When spinel magnesium cobaltite is calculated with PBEsol, the vL (polycrystal) is 7.667 km s⁻¹, the S-wave velocity of the polycrystalline material is 3.677 km s⁻¹ and the Debye temperature derived from elastic moduli is 583.6 K.
When TiNbRh6Ga4 [Cmmm, #65] is calculated with HSE06, the formation enthalpy is -0.90 eV per atom.
When ScFeC2 [Amm2, #38] (ε_biax = +0.8% in the (001) plane) is calculated with r2SCAN (remark: doubtful), the local orbital moment on the most magnetic species is 0.044 μB, the strain energy Es is 1.098 meV per atom and the mean in-plane stress σ∥ (positive = tensile) is 2.088 GPa.
When ZnHgGe2P3As [P1, #1] is calculated with r2SCAN, the formation enthalpy is -0.13 eV per atom.
We ran r2SCAN on ZrTe2 (zirconium(IV) telluride) [P63/mmc, #194] (remark: doubtful: the average over energy may be far from the value at the Fermi level itself, and can even change the other way) and found that its near-Fermi-level density of states (DOS, window half-width ≈ 0.2 eV) is 0.269 states/eV per atom.
When Rh [R-3m] (at 1.5 GPa) is calculated with GFN1-xTB (tight binding), the V/N is 14.2 Å³ per atom. Measurements on Rh (Fm-3m) at ambient pressure find a volume of 13.75 Å³/atom (diffraction).
When Hf3ZrFe8 [R3m, #160] is calculated with HSE12, the theoretical band gap Eg is 0.00 eV.
When Mo2GaC [P-6m2, #187] is calculated with PBEsol, the V/N is 12.8 Å³ per atom.
We ran HSE06 on PtN2 [Pa-3] (+1.5% uniaxial strain along [001], other dimensions held) and found that its theoretical Eg^dir is 2.697 eV, its strain energy Es is 5.237 meV per atom and its applied uniaxial stress (σ > 0 for tension) is 11.99 GPa.
We ran r2SCAN+rVV10 on ZrTe3 (zirconium tritelluride) [P21/m, #11] (remark: doubtful: it includes the strain energy of another functional's geometry) and found that its formation enthalpy is -0.83 eV per atom.
We ran HSE06 on RbCuC2 [P4/mmm, #123] and found that its V/N is 25.9 Å³ per atom. As measured, it has a volume of 24.47 Å³/atom (diffraction).
We ran rev-vdW-DF2 on α-MoO3 [Pnma] (+1.6% biaxial strain in the (100) plane, other dimensions held) and found that its strain energy Es is 4.295 meV per atom and its mean in-plane stress σ∥ (positive = tensile) is 3.665 GPa.
We ran PBEsol on Cd5Zn2Se3Te4 [Imm2] (on the lattice of Pb5Zn2Se3Te4) and found that its near-Fermi-level density of states (DOS, window half-width ≈ 0.4 eV) is 0.373 states/eV per atom.
We ran PBEsol on Ta5Mn4Ni [P4/mmm, #123] and found that its near-Fermi-level density of states (DOS, window half-width ≈ 0.2 eV) is 0.613 states/eV per atom, its Hill shear modulus is 87.77 GPa, its Hill Young's modulus EH is 235.8 GPa, its elastic stiffness c11 is 425.6 GPa, its elastic stiffness c12 is 147.1 GPa and its elastic stiffness c13 is 188.5 GPa.
We ran r2SCAN on CV2 [Pbcn] (+2% uniaxial strain along [100]) and found that its near-Fermi-level density of states (DOS, window half-width ≈ 0.4 eV) is 0.604 states/eV per atom, its strain energy Es is 4.337 meV per atom and its applied uniaxial stress (σ > 0 for tension) is 6.465 GPa.
When La2Cu3ZnSn4 [P-4m2, #115] (ε_biax = +1.5% in the (001) plane) is calculated with LAK, the near-Fermi-level density of states (DOS, window half-width ≈ 0.2 eV) is 0.251 states/eV per atom.